crystal & space group & case & expt. & method & result \\
\hline
β-HgS & F-43m & - & a = 5.852 Å (sphalerite, 298 K), density = 7.7 g/cm³ (zincblende, 300 K) & PBEsol & lattice constant a 5.889 angstrom; crystal density 7.567 g/cm^3; mean distance to the closest neighbouring atom 2.550 angstrom; average bond length from Hg to its 4 closest atoms 2.550 angstrom \\
wurtzite GaN & P63mc & -1.6% biaxial strain in the (11-20) plane & unstrained GaN (wurtzite, P63mc): a = 3.188, c = 5.183 Å, density = 6.15 g/cm³ & PBEsol & lattice constant a 3.154 angstrom; unit-cell edge length c 5.103 angstrom; crystal density 6.243 g/cm^3; mean distance to the closest neighbouring atom 1.930 angstrom; minimum first-shell coordination distance d_min of N 1.930 angstrom; maximum first-shell bond length around nitrogen 1.937 angstrom \\
stishovite (SiO2) & P42/mnm & - & a = 4.179, c = 2.665 Å (powder), density = 4.29 g/cm³ (stishovite, from X-ray cell) & PBEsol & lattice constant a 4.194 angstrom; unit-cell edge length c 2.683 angstrom; crystal density 4.228 g/cm^3; mean distance to the closest neighbouring atom 1.768 angstrom; minimum first-shell coordination distance d_min of Si 1.768 angstrom; maximum first-shell bond length around silicon 1.814 angstrom \\
hexagonal CdSe & - & pressurized to 1 GPa & CdSe (P63mc) at ambient pressure: density = 5.74 g/cm³ (300 K); CdSe (wurtzite, P63mc) at ambient pressure: a = 4.3, c = 7.007 Å & PBEsol & lattice constant a 4.281 angstrom; unit-cell edge length c 6.990 angstrom; crystal density 5.729 g/cm^3; mean distance to the closest neighbouring atom 2.620 angstrom; minimum first-shell coordination distance d_min of Se 2.620 angstrom; maximum first-shell bond length around selenium 2.625 angstrom \\
Ag2Na & Fd-3m & - & a = 7.95 Å (quoted from Feschotte and Spitz) & PBEsol & lattice constant a 7.850 angstrom; crystal density 6.555 g/cm^3; mean distance to the closest neighbouring atom 2.935 angstrom \\
rock-salt TiN & Fm-3m & - & a = 4.23 Å, density = 5.3 g/cm³ & PBEsol & lattice constant a 4.204 angstrom; crystal density 5.532 g/cm^3; mean distance to the closest neighbouring atom 2.102 angstrom; minimum first-shell coordination distance d_min of N 2.102 angstrom; maximum first-shell bond length around nitrogen 2.102 angstrom \\
NiAs-type SnPt & - & pressurized to 6 GPa & SnPt (NiAs type, P63/mmc) at ambient pressure: a = 4.104, c = 5.436 Å (298 K); SnPt (niggliite, nickeline group, P63/mmc) at ambient pressure: density = 13.18 g/cm³ & PBEsol & lattice constant a 4.066 angstrom; unit-cell edge length c 5.393 angstrom; crystal density 13.49 g/cm^3; mean distance to the closest neighbouring atom 2.702 angstrom; minimum first-shell coordination distance d_min of Pt 2.697 angstrom; maximum first-shell bond length around platinum 2.707 angstrom \\
α-Zr & - & - & a = 3.23, c = 5.13 Å (hexagonal), density = 6.5 g/cm³ (α) & PBEsol & lattice constant a 3.184 angstrom; unit-cell edge length c 5.118 angstrom; crystal density 6.744 g/cm^3; mean distance to the closest neighbouring atom 3.151 angstrom; minimum first-shell coordination distance d_min of Zr 3.151 angstrom; maximum first-shell bond length around zirconium 3.184 angstrom \\
zinc-blende CdTe & F-43m & - & a = 6.48 Å (β, cubic), density = 5.86 g/cm³ (cubic) & PBEsol & lattice constant a 6.502 angstrom; crystal density 5.800 g/cm^3; mean distance to the closest neighbouring atom 2.815 angstrom; minimum first-shell coordination distance d_min of Cd 2.815 angstrom; maximum first-shell bond length around cadmium 2.815 angstrom \\
face-centered cubic Al & - & pressurized to 10 GPa & Al (cubic, Fm-3m) at ambient pressure: density = 2.7 g/cm³ (293 K); Al (fcc, Fm-3m) at ambient pressure: a = 4.05 Å (298 K, X-ray diffraction) & PBEsol & lattice constant a 3.885 angstrom; crystal density 3.056 g/cm^3; mean distance to the closest neighbouring atom 2.747 angstrom; minimum first-shell coordination distance d_min of Al 2.747 angstrom; maximum first-shell bond length around aluminum 2.747 angstrom; (V − V_0)/V_0 -9.267 % \\
α-GeTe & - & - & a = 4.165, c = 10.67 Å (rhombohedral distorted rocksalt, 309 K, hexagonal setting, neutron powder diffraction), density = 6.19 g/cm³ (rhombohedral) & r2SCAN & lattice constant a 4.187 angstrom; unit-cell edge length c 11.01 angstrom; crystal density 5.966 g/cm^3; mean distance to the closest neighbouring atom 2.816 angstrom; minimum first-shell coordination distance d_min of Te 2.816 angstrom; maximum first-shell bond length around tellurium 3.287 angstrom \\
ordered Ta0.5Nb0.5Mo & P2/m & - & - & PBEsol & lattice constant a 2.795 angstrom; lattice constant b 4.459 angstrom; unit-cell edge length c 5.308 angstrom; crystal density 11.85 g/cm^3; mean distance to the closest neighbouring atom 2.742 angstrom; conventional unit cell angle β 99.45 deg \\
hexagonal La2O3 & P-3m1 & - & a = 3.937, c = 6.132 Å (P-3m1 lanthanum oxide, powder XRD), density = 6.51 g/cm³ (hexagonal, X-ray) & PBEsol & lattice constant a 3.910 angstrom; unit-cell edge length c 6.045 angstrom; crystal density 6.760 g/cm^3; mean distance to the closest neighbouring atom 2.421 angstrom \\
InAg2 & R-3m & - & - & PBEsol & lattice constant a 3.060 angstrom; unit-cell edge length c 20.79 angstrom; crystal density 9.772 g/cm^3; mean distance to the closest neighbouring atom 2.874 angstrom \\
rorisite (CaFCl) & P4/nmm & pressurized to 2 GPa & CaFCl (PbFCl type, P4/nmm) at ambient pressure: a = 3.9 Å & PBEsol & lattice constant a 3.813 angstrom; unit-cell edge length c 6.657 angstrom; crystal density 3.243 g/cm^3; mean distance to the closest neighbouring atom 2.512 angstrom; minimum first-shell coordination distance d_min of Ca 2.317 angstrom; maximum first-shell bond length around calcium 2.317 angstrom \\
RbO3Br & R3m & -0.5% biaxial strain in the (0001) plane & unstrained RbO3Br (R3m): a = 6.218, c = 8.099 Å & r2SCAN & lattice constant a 6.165 angstrom; unit-cell edge length c 8.104 angstrom; crystal density 3.985 g/cm^3; minimum first-shell coordination distance d_min of Rb 3.050 angstrom; maximum first-shell bond length around rubidium 3.123 angstrom \\